Computed values

## Ir2In3, (0001) film, about 11 Å thick, with Zn for the outermost In
optB88-vdW results
E_vac − E_F: 4.6 eV

## Pb4SnSTe4 (No. 12), neutral tin self-interstitial, 30-atom cell, chemical potentials of the pure elements
HSE06 results
remark: doubtful: it includes the strain energy of another functional's geometry
formation enthalpy: 2.5 eV

## α-ThSi2-type LaGe2, aluminum substitutional on germanium, site fraction 1/20
PBEsol results
substitutional energy: 0.1 eV

## Hf5ZrFe2 (No. 8)
PBEsol results
density of electronic states g(E) within roughly 0.4 eV on either side of the Fermi level: 1.176 states/eV per atom
mixing enthalpy with respect to Cmcm Zr3Fe and Cmcm Hf3Fe: 1.340 meV/atom

## Ni2Mo3O8 (P63mc)
r2SCAN+rVV10 results
largest local spin magnetic moment μ_spin: 1.663 Bohr magnetons
experimental value: ordered moment 1.47 μB (hexagonal, polar honeycomb M2Mo3O8 type, single crystal, for Ni, 2 K, single-crystal neutron diffraction)

## Cd3ZnTe4 (Pmc21), neutral Cu interstitial, 32-atom cell, from the pure elements
PBEsol results
remark: doubtful
formation enthalpy: 1.7 eV

## MgRuSi4 (Fmmm), neutral Si-on-Ru antisite, 24-atom cell
r²SCAN results
average nearest-neighbor outward relaxation at the defect site: 0.044 angstrom
largest atomic shift in the host crystal: 0.095 angstrom

## Ti3Cu2Ga (No. 123)
HSE06 results
computed bandgap energy: 0.0 eV